Computed values

PBE run on WC-type TaC (P-6m2) finished: ρ = 13.78 g cm⁻³, ⟨dNN⟩ = 2.277 Å, lattice parameter a = 3.053 Å, length of lattice vector c = 2.882 Å, ⟨d⟩ from the C site to its 6 NNs = 2.277 Å [measured: TaC (Fm-3m): density 14.33 g/cm³]
LDA run on γ-Nb4N3 finished: ρ = 8.562 g cm⁻³, ⟨dNN⟩ = 2.143 Å, lattice parameter a = 4.336 Å, length of lattice vector c = 8.534 Å, avg. 1NN shell distance (Nb site) = 2.159 Å [measured: a = 4.386, c = 8.683 Å (γ); NbN0.75 (alloy, γ, I4/mmm): density 8.32 g/cm³ (pycnometric)]
PBE run on B2 CoFe, -2% uniaxial strain along [110] finished: ρ = 8.373 g cm⁻³, ⟨dNN⟩ = 2.440 Å, distance from iron to the closest atom in its first coordination shell = 2.440 Å, maximum distance from Fe to its first-shell neighbors = 2.469 Å, mean transverse strain ε_trans = 0.618 % [measured: unstrained CoFe (wairauite, Pm-3m): density 8.2 g/cm³]
r2SCAN run on ZrNbN2 (P-3m1, No. 164) finished: ρ = 7.743 g cm⁻³, ⟨dNN⟩ = 2.240 Å, lattice parameter a = 3.188 Å, length of lattice vector c = 15.50 Å
PBE run on ScInN2 (P4/mmm) finished: ρ = 6.317 g cm⁻³, ⟨dNN⟩ = 2.302 Å
PBEsol run on ordered NiGe0.25Si0.75 (R3, No. 146) finished: ρ = 7.044 g cm⁻³, ⟨dNN⟩ = 2.361 Å, lattice parameter a = 6.363 Å, length of lattice vector c = 7.899 Å, ⟨d⟩ from the Ni site to its 13 NNs = 2.588 Å
r2SCAN run on Al2NAs (Cm, No. 8) finished: ρ = 3.772 g cm⁻³, ⟨dNN⟩ = 2.076 Å, lattice parameter a = 13.21 Å, lattice constant b = 3.534 Å, length of lattice vector c = 8.386 Å, conventional unit cell angle β = 105.4 deg
PBE run on PbGe2C (P-6m2, No. 187) finished: ρ = 6.965 g cm⁻³, ⟨dNN⟩ = 2.204 Å, lattice parameter a = 3.929 Å, length of lattice vector c = 13.00 Å, ⟨d⟩ from the Pb site to its 3 NNs = 2.403 Å
PBE run on BaSnF6 (R-3, No. 148) (remark: doubtful) finished: ρ = 3.326 g cm⁻³, lattice parameter a = 6.333 Å
PBE run on PbGe2SiO8 (C2, No. 5) finished: ρ = 4.303 g cm⁻³, ⟨dNN⟩ = 1.742 Å, lattice parameter a = 7.106 Å, lattice constant b = 7.111 Å, length of lattice vector c = 7.768 Å, conventional unit cell angle β = 90.27 deg
r²SCAN+D3(BJ) run on ScSbTe3 (P3m1) finished: ρ = 5.154 g cm⁻³, ⟨dNN⟩ = 2.840 Å, lattice parameter a = 4.339 Å, length of lattice vector c = 10.86 Å, ⟨d⟩ from the Sb site to its 6 NNs = 3.063 Å
PBEsol run on Mo6PtNi (P4/mmm, No. 123) finished: ρ = 11.82 g cm⁻³, ⟨dNN⟩ = 2.708 Å, lattice parameter a = 3.889 Å, length of lattice vector c = 7.704 Å, avg. 1NN shell distance (Mo site) = 2.824 Å
PBEsol run on NbZrO4 (P-4m2, No. 115) finished: ρ = 6.431 g cm⁻³, ⟨dNN⟩ = 2.058 Å, lattice parameter a = 3.559 Å, length of lattice vector c = 5.060 Å, ⟨d⟩ from the Nb site to its 4 NNs = 2.042 Å
r2SCAN run on SnGa (Aem2, No. 39) finished: ρ = 6.152 g cm⁻³, ⟨dNN⟩ = 2.690 Å, lattice parameter a = 11.83 Å, lattice constant b = 4.220 Å, length of lattice vector c = 8.150 Å, ⟨d⟩ from the Sn site to its 7 NNs = 3.169 Å
PBEsol run on Si3C5 (P-43m, No. 215) finished: ρ = 3.285 g cm⁻³, ⟨dNN⟩ = 1.733 Å, lattice parameter a = 4.178 Å, ⟨d⟩ from the C site to its 4 NNs = 1.781 Å
PBEsol run on CoSi (Fm-3m, No. 225) finished: ρ = 5.851 g cm⁻³, ⟨dNN⟩ = 2.311 Å, lattice parameter a = 4.623 Å, shortest Co–X distance (X any atom) = 2.311 Å [measured: CoSi (cubic, P213): density 6.6 g/cm³]
PBEsol run on 211 MAX phase V2AlC finished: ρ = 5.006 g cm⁻³, ⟨dNN⟩ = 2.177 Å, lattice parameter a = 2.879 Å, length of lattice vector c = 13.02 Å, ⟨d⟩ from the V site to its 3 NNs = 1.997 Å [measured: density 4.8 g/cm³ (211 MAX phase), a = 2.91, c = 13.14 Å (powder, XRD)]
rev-vdW-DF2 run on PbSnCO (P3m1, No. 156) finished: ρ = 7.639 g cm⁻³, ⟨dNN⟩ = 2.221 Å, lattice parameter a = 3.663 Å, length of lattice vector c = 6.620 Å, ⟨d⟩ from the O site to its 4 NNs = 2.328 Å
PBE run on Pd2BiSn (P-6m2, No. 187) finished: ρ = 10.21 g cm⁻³, ⟨dNN⟩ = 2.807 Å, lattice parameter a = 4.184 Å, length of lattice vector c = 5.801 Å, ⟨d⟩ from the Sn site to its 6 NNs = 2.796 Å
LDA run on alpha-AlPO4 finished: ρ = 2.697 g cm⁻³, ⟨dNN⟩ = 1.563 Å, lattice parameter a = 4.892 Å, length of lattice vector c = 10.87 Å, ⟨d⟩ from the Al site to its 4 NNs = 1.736 Å [measured: density 2.64 g/cm³ (berlinite, natural crystal), a = 4.943, c = 10.948 Å (berlinite, 293 K)]
PBE run on cubic CaTiO3 (Pm-3m) finished: ρ = 3.848 g cm⁻³, ⟨dNN⟩ = 2.104 Å, lattice parameter a = 3.886 Å, ⟨d⟩ from the Ti site to its 6 NNs = 1.943 Å [measured: a = 3.897 Å (cubic perovskite); CaTiO3 (perovskite, Pnma): density 3.98 g/cm³]
r2SCAN run on HfSi (Cmmm) finished: ρ = 9.817 g cm⁻³, ⟨dNN⟩ = 2.702 Å, lattice parameter a = 3.868 Å, lattice constant b = 4.788 Å, length of lattice vector c = 3.774 Å, ⟨d⟩ from the Hf site to its 12 NNs = 2.943 Å [measured: HfSi (FeB type, Pnma): density 10.27 g/cm³]
PBE run on cubic antiperovskite Cu3PdN finished: ρ = 8.846 g cm⁻³, ⟨dNN⟩ = 2.101 Å, lattice parameter a = 3.880 Å, ⟨d⟩ from the Cu site to its 2 NNs = 1.940 Å
r2SCAN run on BaWO3 (Pm-3m) finished: ρ = 9.228 g cm⁻³, ⟨dNN⟩ = 2.193 Å, lattice parameter a = 4.050 Å, ⟨d⟩ from the W site to its 6 NNs = 2.025 Å
r2SCAN run on BeGa2P2S (P-6m2, No. 187) finished: ρ = 3.520 g cm⁻³, ⟨dNN⟩ = 2.253 Å, lattice parameter a = 3.752 Å, length of lattice vector c = 9.380 Å, ⟨d⟩ from the Ga site to its 6 NNs = 2.568 Å
LDA run on ordered CuCl0.5Br0.5 (R-3m, No. 166) finished: ρ = 6.211 g cm⁻³, ⟨dNN⟩ = 2.507 Å, lattice parameter a = 3.595 Å, length of lattice vector c = 17.37 Å, ⟨d⟩ from the Cu site to its 6 NNs = 2.532 Å
PBEsol run on spinel NiCo2S4, -1.5% uniaxial strain along [001] finished: ρ = 5.235 g cm⁻³, ⟨dNN⟩ = 2.153 Å, distance from cobalt to the closest atom in its first coordination shell = 2.208 Å, maximum distance from Co to its first-shell neighbors = 2.219 Å, mean transverse strain ε_trans = 0.479 %
PBEsol run on Fe3TeO6 (R3, No. 146) finished: ρ = 5.989 g cm⁻³, ⟨dNN⟩ = 1.984 Å, lattice parameter a = 5.216 Å, length of lattice vector c = 13.81 Å, ⟨d⟩ from the Fe site to its 6 NNs = 2.056 Å
PBEsol run on K2Be2AsBi (P-6m2) finished: ρ = 4.105 g cm⁻³, ⟨dNN⟩ = 2.736 Å, lattice parameter a = 4.103 Å, length of lattice vector c = 10.54 Å, ⟨d⟩ from the Bi site to its 3 NNs = 2.369 Å
PBEsol run on SnSi2C3 (P3m1, No. 156) finished: ρ = 4.805 g cm⁻³, ⟨dNN⟩ = 1.918 Å, lattice parameter a = 3.244 Å, length of lattice vector c = 7.997 Å, ⟨d⟩ from the Sn site to its 4 NNs = 2.100 Å
LDA run on ordered Mg0.75Zn0.25O (P4/mmm, No. 123) finished: ρ = 4.607 g cm⁻³, ⟨dNN⟩ = 2.078 Å, lattice parameter a = 2.955 Å, length of lattice vector c = 8.348 Å, shortest Zn–X distance (X any atom) = 2.090 Å
PBE run on TiC (P3m1) finished: ρ = 4.375 g cm⁻³, ⟨dNN⟩ = 2.051 Å, lattice parameter a = 3.187 Å, length of lattice vector c = 12.92 Å, ⟨d⟩ from the Ti site to its 4 NNs = 2.104 Å [measured: TiC (cubic, Fm-3m): density 4.92 g/cm³ (theoretical)]